DFT results

Ti$_4$CrAlN$_2$ (P-6m2, hexagonal), [0001] axis strained uniaxially by +1%; r2SCAN meta-GGA; density of states within about 0.2 eV of the Fermi energy 0.543 states/eV per atom; spin polarization P close to the Fermi level 12.55 %; largest on-site spin moment 2.940 μB
SnMoSTe$_3$ (P3m1, trigonal); r2SCAN+rVV10; density of states within about 0.2 eV of the Fermi energy 0.374 states/eV per atom
VO$_2$ (P4$_2$/mnm, tetragonal), constrained to the SnO$_2$ lattice; TPSS; density of states within about 0.2 eV of the Fermi energy 0.894 states/eV per atom; spin polarization P close to the Fermi level 100 %; largest on-site spin moment 1.228 μB
Sr$_2$TiMnO$_6$ (P4/mmm, tetragonal), under 8 GPa pressure; GGA-PBEsol (remark: not the ground state; doubtful); density of states within about 0.2 eV of the Fermi energy 0.074 states/eV per atom; spin polarization P close to the Fermi level 98.12 %
RuCoNiSi$_6$ (Imm2, orthorhombic); r2SCAN meta-GGA; density of states within about 0.2 eV of the Fermi energy 0.309 states/eV per atom
SnCuO$_2$, free-standing 2D crystal, uniaxially strained in-plane by +4.5%, normal to a shortest lattice vector; GGA-PBEsol (remark: doubtful); density of states within about 0.2 eV of the Fermi energy 0.326 states/eV per atom
MnB2 (P6/mmm), -3.6% biaxial strain in the (11-20) plane, other dimensions held; GGA-PBE (remark: not the ground state); density of states within about 0.2 eV of the Fermi energy 0.296 states/eV per atom; average Fermi velocity 5.227 10⁵ m/s; spin polarization P close to the Fermi level -1.50 %; largest on-site spin moment 1.553 μB; strain-induced change in total energy 41.25 meV atom⁻¹; average of the two in-plane principal stresses (tension taken as positive) -26.93 GPa [observed: unstrained MnB2 (P6/mmm): ordered moment = 2.6 μB (for Mn, by neutron diffraction)]
SnSi$_4$C$_3$Ge$_2$ (P3m1, trigonal); GGA-PBEsol; density of states within about 0.2 eV of the Fermi energy 0.166 states/eV per atom
Te (Pm-3m); r2SCAN meta-GGA; density of states within about 0.2 eV of the Fermi energy 0.544 states/eV per atom; average Fermi velocity 16.09 10⁵ m/s
hexagonal Pd$_2$Ge, biaxial ε$_∥$ = +4.5%, (10-10) plane; GGA-PBEsol; density of states within about 0.2 eV of the Fermi energy 0.244 states/eV per atom; strain-induced change in total energy 26.71 meV atom⁻¹; average of the two in-plane principal stresses (tension taken as positive) 5.522 GPa
Pb2CGe (R3m); WC; density of states within about 0.2 eV of the Fermi energy 0.242 states/eV per atom; average Fermi velocity 5.820 10⁵ m/s
ScTe (F-43m, cubic); GGA-PBE; density of states within about 0.2 eV of the Fermi energy 0.867 states/eV per atom; average Fermi velocity 3.418 10⁵ m/s
MgSiSb2 (R-3m); GGA-PBE; density of states within about 0.2 eV of the Fermi energy 0.549 states/eV per atom
L21 Cu$_2$CoSn; GGA-PBEsol (remark: not the ground state); density of states within about 0.2 eV of the Fermi energy 0.787 states/eV per atom; average Fermi velocity 3.833 10⁵ m/s; spin polarization P close to the Fermi level -43.90 %; largest on-site spin moment 0.856 μB
rock-salt ScS (Fm-3m, cubic), biaxial ε$_∥$ = +1%, (001) plane; DFT-LDA; density of states within about 0.2 eV of the Fermi energy 0.558 states/eV per atom; average Fermi velocity 6.922 10⁵ m/s
CuCdZn$_2$O$_4$ (Pm, monoclinic); GGA-PBEsol; density of states within about 0.2 eV of the Fermi energy 0.250 states/eV per atom; spin polarization P close to the Fermi level -91.46 %; largest on-site spin moment 0.571 μB
GeSi$_4$C$_4$Sn (Imm2, orthorhombic), ε$_{biax}$ = +2% in the (001) plane, all other strains zero; GGA-PBE; density of states within about 0.2 eV of the Fermi energy 0.112 states/eV per atom; average of the two in-plane principal stresses (tension taken as positive) 6.349 GPa
NbSiC$_2$ (P3m1, trigonal), [1-100] axis strained uniaxially by -0.75%; GGA-PBE; density of states within about 0.2 eV of the Fermi energy 0.247 states/eV per atom
Ta$_2$NbCrN$_4$ (P3m1, trigonal), biaxial ε$_∥$ = +1.2%, (0001) plane; AM05 (remark: doubtful); density of states within about 0.2 eV of the Fermi energy 0.506 states/eV per atom; strain-induced change in total energy 3.668 meV atom⁻¹; average of the two in-plane principal stresses (tension taken as positive) 3.913 GPa
CsCl-type YAg; r2SCAN meta-GGA; density of states within about 0.2 eV of the Fermi energy 0.596 states/eV per atom; average Fermi velocity 6.012 10⁵ m/s; Voigt–Reuss–Hill shear modulus 30.90 GPa; polycrystalline Young's modulus (Hill) 81.06 GPa; C$_{11}$ 107.1 GPa; C$_{12}$ 54.19 GPa [observed: C11 = 102.4 GPa (300 K, experiment quoted from Morris et al. 2004), C12 = 54 GPa (300 K, experiment quoted from Morris et al. 2004)]
B2 RuAl (Pm-3m, cubic); DFT-LDA; density of states within about 0.2 eV of the Fermi energy 0.757 states/eV per atom; average Fermi velocity 5.805 10⁵ m/s; Voigt–Reuss–Hill shear modulus 117.6 GPa; polycrystalline Young's modulus (Hill) 302.0 GPa; C$_{11}$ 354.8 GPa; C$_{12}$ 172.0 GPa [observed: shear modulus = 106 GPa (polycrystal, experimental column of Table 8), Young's modulus = 267 GPa]
SnGe$_9$ (Imm2, orthorhombic), biaxial ε$_∥$ = -3%, (100) plane; GFN1-xTB (tight binding); density of states within about 0.2 eV of the Fermi energy 0.060 states/eV per atom
RuRhAl$_2$ (P4/mmm, tetragonal), [110] axis strained uniaxially by +2%; GGA-PBE; density of states within about 0.2 eV of the Fermi energy 0.452 states/eV per atom; average Fermi velocity 4.983 10⁵ m/s; strain-induced change in total energy 4.772 meV atom⁻¹; tension-positive uniaxial stress 5.597 GPa
RuO$_2$ (P4$_2$/mnm, tetragonal), biaxial ε$_∥$ = -2.4%, (001) plane; r2SCAN+rVV10; density of states within about 0.2 eV of the Fermi energy 0.440 states/eV per atom